First-principles data

[PET-OMAD-S (machine-learned potential)] rock-salt PbSe (space group Fm-3m): Voigt-Reuss-Hill Poisson ratio ν_VRH = 0.303, speed of sound (longitudinal, polycrystalline) = 3.028 km s⁻¹, aggregate shear-wave velocity VS = 1.609 km s⁻¹, elastic Debye temperature θD = 175.4 K; vs measured: Poisson's ratio = 0.29 (rock salt, ultrasonic sound velocity), longitudinal speed of sound = 3200 m/s, or 3.2 km/s (300 K, ultrasonic pulse-echo), transverse speed of sound = 1750 m/s (300 K, ultrasonic pulse-echo), Debye temperature = 138 K (cubic, single crystal)
[GGA-PBEsol] titanium dichloride (TiCl2) (space group Fm-3m): largest single-site spin moment (m_max) = 1.549 Bohr magnetons
[GGA-PBEsol] LaNi2Si2 (space group I4/mmm): average DOS within approximately ±0.2 eV of the Fermi level = 0.789 states/eV per atom, G_Hill = 63.51 GPa, Young's modulus E in the Hill approximation = 164.2 GPa, C11 = 229.8 GPa, C12 = 78.67 GPa, C13 = 98.45 GPa
[HSE06@PBE] xenotime-type lutetium arsenate: calculated Eg (direct) = 5.663 eV
[PBEsol0] layered lithium cobalt oxide (space group R-3m): calculated energy band gap = 4.79 eV
[PBE+rVV10L] ordered Mg0.5Zn0.5O (space group P-4m2), +1% biaxial strain in the (100) plane: me* = 0.25 m_0
[GGA-PBEsol] Al3Pt2 (space group P-3m1): V/N = 15.9 Å³/atom
[PET-OMAD-S (machine-learned potential)] ZnSrSbF (space group P4/nmm): bulk modulus B0 = 48 GPa
[GGA-PBEsol] AlGa2InAs4 (space group I-42m) (remark: without LO-TO splitting): highest-frequency Γ mode without LO–TO splitting = 362 cm⁻¹
[HSE06] 2H-copper indium oxide (space group P63/mmc): calculated Eg (direct) = 2.642 eV
[GGA-PBEsol] NaCl-type scandium arsenide: room-temperature resistivity = 14.1 μΩ cm; vs measured: resistivity = 219 μΩ cm (powder, 300 K, four-lead)
[PBEsol+SOC] AlBAs2 (space group P-4m2), -1% biaxial strain in the (001) plane: hole eff. mass (directional harmonic avg.) = 0.213 m_0
[HSE06] zinc-blende cadmium sulfide: calculated energy band gap = 2.19 eV; vs measured: band gap = 2.41 eV (cubic)
[GGA-PBEsol] NbTiC (space group P3m1): frequency of the lowest Γ-point optical mode (negative values denote imaginary frequencies) = 189.8 cm⁻¹
[PET-OMAD-S (machine-learned potential)] AlWTiC (space group P-6m2): G_Hill = 111.2 GPa, Young's modulus E in the Hill approximation = 273.8 GPa, C11 = 303.2 GPa, C12 = 98.97 GPa, C13 = 103.7 GPa, C33 = 304.3 GPa
[r²SCAN] tetragonal diplatinum silicide (remark: without LO-TO splitting): highest-frequency Γ mode without LO–TO splitting = 333 cm⁻¹
[GGA-PBEsol] AlRhTaTi (space group P4mm): mass density = 9.588 g cm⁻³, average distance from each atom to its closest neighbor = 2.721 Å, a-axis length = 2.841 Å, unit-cell parameter c = 7.696 Å, avg. NN distance at the Rh site (12 neighbors) = 2.750 Å
[GGA-PBEsol] lead chloride (PbCl2) (space group Fm-3m): Voigt-Reuss-Hill Poisson ratio ν_VRH = 0.366, speed of sound (longitudinal, polycrystalline) = 3.302 km s⁻¹, aggregate shear-wave velocity VS = 1.518 km s⁻¹, elastic Debye temperature θD = 168.4 K; vs measured: PbCl2 (orthorhombic, Pnma): Poisson's ratio = 0.342 (single crystal, 298 K, isotropic Hill average from single-crystal elastic constants, Brillouin scattering), longitudinal speed of sound = 2.698 km/s (single crystal, 298 K, isotropic Hill average from single-crystal elastic constants, Brillouin scattering), transverse speed of sound = 1.323 km/s (single crystal, 298 K, isotropic Hill average from single-crystal elastic constants, Brillouin scattering), Debye temperature = 148.7 K (single crystal, 298 K, from elastic constants, isotropic Hill average from single-crystal elastic constants, Brillouin scattering)
[WC] gamma-molybdenum monocarbide: (ρλ)_ab = 15.21 10⁻¹⁶ Ω m², ρ0λ along c = 18.50 10⁻¹⁶ Ω m²
[PBE+SOC] YGaN2 (space group P-4m2): me* = 0.22 m_0
[GGA-PBE] silicon-I: V/N = 20.4 Å³/atom; vs measured: volume = 20.02 Å³/atom (diffraction)
[LAK] Mg4AgAu3Sb4 (space group P-43m) (remark: doubtful: it includes the strain energy of another functional's geometry): formation enthalpy = -0.31 eV per atom
[GGA-PBEsol] ordered Ga0.5Al0.5Sb (space group P-4m2), -1.2% biaxial strain in the (001) plane: V/N = 28.4 Å³/atom
[MACE-MPA-0 (machine-learned potential)] fluorite-type Ga2Au, on the lattice of PtGa2: bulk modulus B0 = 126 GPa